Computed values

r²SCAN gives Br1 N1 Ni2 (space group P-6m2) (remark: doubtful) a volume of 13 Å³ per atom.
PBE gives O5 Ti1 W1 (space group Amm2) (+0.75% biaxial strain in the (100) plane) a volume of 13 Å³ per atom.
Stillinger-Weber (force field) predicts that S1 Se1 Te1 Zn3 (space group P3m1) (-1% biaxial strain in the (0001) plane) has a volume of 24 Å³ per atom.
PBEsol gives N4 Nb1 Ta2 Ti1 (space group P2/m) (at 3 GPa) a volume of 10 Å³ per atom.
rigid-ion Morse (force field) gives rutile titanium dioxide a volume of 10 Å³ per atom. As measured, it has a volume of 10.39 Å³/atom (300 K, diffraction).
rigid-ion Morse (force field) predicts that Ba2TiSnO6 (space group P4/mmm) (+1.5% uniaxial strain along [100]) has a volume of 14 Å³ per atom.
PBE predicts that B2 CoFe has a volume of 11 Å³ per atom. As measured, CoFe (Pm-3m) has a volume of 11.66 Å³/atom (diffraction).
SevenNet-0 (machine-learned potential) predicts that Ag3Cu3Sn2 (space group Pm) has a volume of 17 Å³ per atom.
PBE gives Ge2 Si1 Zr1 (space group P-4m2) a volume of 26 Å³ per atom.
PBEsol gives Li1 Lu2 Pt1 (space group Fm-3m) (+0.8% uniaxial strain along [001]) a volume of 20 Å³ per atom.
PET-OMat-S (machine-learned potential) gives ordered AgCl0.5Br0.5 (space group R-3m) a volume of 23 Å³ per atom.
PBEsol predicts that manganese telluride (MnTe) (space group P6_3/mmc) (remark: not the ground state) has a volume of 21 Å³ per atom. As measured, MnTe (Fm-3m) has a volume of 26.73 Å³/atom (diffraction).
PBEsol predicts that Mn1 Ni2 O6 Ti1 (space group R3) has a volume of 9 Å³ per atom.
MACE-MPA-0 (machine-learned potential) predicts that ordered LiTa0.5Nb0.5O3 (space group C2) (-4.5% biaxial strain in the (001) plane) has a volume of 12 Å³ per atom.
PBE gives Si10 V1 W4 (space group I4/mmm) (+2% biaxial strain in the (100) plane) a volume of 14 Å³ per atom.
PBEsol gives indium nitride (InN) a volume of 15 Å³ per atom. Experiment gives it a volume of 15.39 Å³/atom (diffraction).
PBEsol gives Ti2Pt2GeSi (space group R3m) a volume of 17 Å³ per atom.
PET-OMat-S (machine-learned potential) gives Co2 Fe1 Pt1 (space group Pmmm) a volume of 12 Å³ per atom.
SCAN predicts that alpha-tantalum (at 1.5 GPa) has a volume of 17 Å³ per atom. As measured, Ta (Im-3m) at ambient pressure has a volume of 18.06 Å³/atom (diffraction).
PET-OMAD-S (machine-learned potential) predicts that Nb4AlTe8 (space group F-43m) has a volume of 26 Å³ per atom.
PET-OMat-S (machine-learned potential) gives Mg5 O6 Zn1 (space group Cmmm) a volume of 10 Å³ per atom.
GFN1-xTB (tight binding) predicts that ordered In0.5Ga0.25Al0.25N (space group P3m1) (P3m1 order with 30% unlike pairs) has a volume of 15 Å³ per atom.
LDA predicts that Nb1 Ru2 Ti1 (space group Fm-3m) has a volume of 15 Å³ per atom.
non-SCC DFTB (tight binding) gives BN (space group P63/mmc) a volume of 7 Å³ per atom. Experimentally, BN (F-43m) has a volume of 5.91 Å³/atom (diffraction).
PET-OMAD-S (machine-learned potential) predicts that Al1 Cu1 Se4 Si1 (space group I-4) has a volume of 22 Å³ per atom.
PW91 predicts that La1 Mg2 O6 Ta1 (space group R-3) has a volume of 13 Å³ per atom.
r²SCAN gives Cd2 Mg1 O6 W1 (space group I4/m) a volume of 11 Å³ per atom.
MACE-MPA-0 (machine-learned potential) predicts that ordered Ga0.5Sc0.5N (space group P3m1) has a volume of 13 Å³ per atom.
PBEsol predicts that ordered Hf0.5Zr0.5N (space group C2/m) has a volume of 12 Å³ per atom.
MACE-MPA-0 (machine-learned potential) gives SrNi2Ag3 (space group P6/mmm) (-0.5% biaxial strain in the (0001) plane) a volume of 19 Å³ per atom.
PW91 gives Al3 O6 Sc1 (space group Cm) a volume of 11 Å³ per atom.
LDA gives Cd4 O7 Te1 (space group F-43m) (remark: doubtful) a volume of 16 Å³ per atom.